According to rev-vdW-DF2, 1:2 ordered perovskite barium magnesium tantalum oxide has a volume per atom of 14 Å^3/atom. Experimentally, Ba3MgTa2O9 (P-3m1) has a volume of 13.65 Å³/atom (diffraction). At the vdW-DF3-opt2 level, Cd2SnO4 in Pbam shows a volume per atom of 13 Å^3/atom. As measured, Cd2SnO4 (Pbam) has a volume of 12.51 Å³/atom (diffraction). According to SCAN, Y3Sc2Al3O12 garnet has a formation energy per atom of -3.8 eV per atom. According to DFT-PBE, rhombohedral antimony(III) iodide has a lattice parameter a of 7.675 Å and a unit cell dimension c of 23.178 Å. When it is measured, a = 7.48 Å (BiI3 type). According to PBE0, defect chalcopyrite zinc selenogallate in I-4 (with r2SCAN cell and atomic positions) has a theoretical E_g of 3.1 eV. Experimentally, it has a band gap of 2.2 eV (defect chalcopyrite, 298 K, approximate). According to DFT-PBEsol, perovskite potassium zinc trifluoride has a clamped-ion dielectric permittivity ε(∞) of 2.43. Measurements on KZnF3 (Pm-3m) find an electronic permittivity of 2.17 (single crystal, infrared reflectivity at room temperature). At the rev-vdW-DF2 level, lanthanum iron oxide perovskite in Pnma shows a lattice parameter a of 5.430 Å, a b-axis lattice constant of 7.693 Å and a unit cell dimension c of 5.477 Å. As measured, LaFeO3 (Pnma) has a = 5.562, b = 7.852, c = 5.554 Å (powder XRD, on the paper's own axes). At the r2SCAN+rVV10 level, YbP in Fm-3m shows a formation energy per atom of -1.5 eV per atom.